Calculated properties

Crystal  Symmetry  Case  Functional  Remark  Result  experiment
In4GaP4Bi  Imm2  -  PET-MAD-S 1.6 (machine-learned potential)  without LO-TO splitting  highest phonon wavenumber at q = 0 (without LO–TO splitting) 336 cm⁻¹  -
F5GeIn  C2/c, #15  -  sX-LDA  -  calculated band-gap energy 4.36 eV  -
Ca2O8Sn3  C2/m, #12  +1% [010] uniaxial strain  r2SCAN+D3(BJ)  -  calculated minimum direct energy gap 3.485 eV  -
Mg3Se5Zn2  C2/m, #12  -  PBEsol  -  calculated band-gap energy 0.39 eV  -
Al2Co5  R-3m, #166  -  PBEsol+DMFT  -  maximum long-time d-shell magnetic moment in the paramagnetic phase 1.426 μ_B; max. d-shell μ_inst 1.789 μ_B; mass enhancement m*/m 3.337  -
Al2B2InN5  Imm2, #44  -  r2SCAN  -  calculated band-gap energy 2.67 eV  -
CdMg2Te4Zn  Pmm2, #25  -  B1WC  -  calculated band-gap energy 2.32 eV  -
STi  P-6m2, #187  -  r2SCAN-L  -  atomic volume 14.9 A^3/atom  STi (R-3m): volume = 14.86 Å³/atom (diffraction)
Al3CuIrNi  P4mm, #99  -  HSE12  -  lowest ω_opt(Γ) (< 0 if imaginary) 108.1 cm⁻¹  -
BIn4Sb5  Imm2, #44  (001) plane strained biaxially by -0.5%  PBEsol  -  lowest ω_opt(Γ) (< 0 if imaginary) 31.43 cm⁻¹  -
Cl5FSrZn2  Cm, #8  -  r2SCAN  -  mass density 2.756 g/cm^3; average nearest-neighbor distance 2.191 Å; lattice constant a 13.19 Å; length of lattice vector b 5.065 Å; cell length c 9.560 Å; lattice parameter β (conventional cell) 128.5 °  -
Ru4Al3Ge  P4/mmm  -  AM05  doubtful: it includes the strain energy of another functional's geometry  formation energy per atom -0.57 eV/atom  -
Ga3Hf2Zr  Cmmm, #65  +2.25% biaxial strain in (001), no Poisson relaxation  HISS  -  calculated band-gap energy 0.00 eV  -
C4NbSi2Ta  P3m1, #156  (10-10) plane strained biaxially by -1.5%  PET-OMat-S (machine-learned potential)  -  lowest ω_opt(Γ) (< 0 if imaginary) 51.59 cm⁻¹  -
TaCu2In  Fm-3m  +3% biaxial strain in the (110) plane  vdW-DF3-opt1  -  D(E) averaged from about 0.2 eV below to about 0.2 eV above EF 0.523 states/eV per atom; Fermi-surface average of vF 3.223 10⁵ m/s  -
GeSeSO8  Cm  -  DSH+SOC  -  calculated band-gap energy 7.80 eV  -
CoBiSe  Pmn21  -  r2SCAN  without LO-TO splitting  highest phonon wavenumber at q = 0 (without LO–TO splitting) 253 cm⁻¹  -
SnTi  I4/mmm, #139  -  r2SCAN  -  product of resistivity and electron mean free path in the ab plane 9.336 10⁻¹⁶ Ω m²; ρ0λ along c 47.85 10⁻¹⁶ Ω m²  -
Cl4Cs2InK  P2/m, #10  -  PBEsol  -  ε∞ (isotropic average) 2.990; direction-averaged n(0) 1.729  -
YTa2Ru3  P4/mmm  -  OFR2  -  D(E) averaged from about 0.2 eV below to about 0.2 eV above EF 0.720 states/eV per atom  -
LiPRhSc  F-43m, #216  -  PBEsol  without LO-TO splitting  highest phonon wavenumber at q = 0 (without LO–TO splitting) 410 cm⁻¹  -
Co2HfSi2  I4/mmm, #139  (100) plane strained biaxially by +0.75%  PBEsol  without LO-TO splitting  highest phonon wavenumber at q = 0 (without LO–TO splitting) 522 cm⁻¹  -
tetragonal scheelite BiO4V  -  uniaxial [001] strain of +2%, laterally clamped  PBEsol  without LO-TO splitting  highest phonon wavenumber at q = 0 (without LO–TO splitting) 802 cm⁻¹  unstrained BiO4V (monoclinic scheelite (clinobisvanite), C2/c): highest zone-centre phonon = 826 cm⁻¹ (powder, Raman spectroscopy)
As3Ge2Mg2P  C2, #5  -  HSE06  doubtful: it includes the strain energy of another functional's geometry  alloy formation enthalpy from the I-42d parent compounds MgGeP2 and MgGeAs2 2.281 meV atom⁻¹  -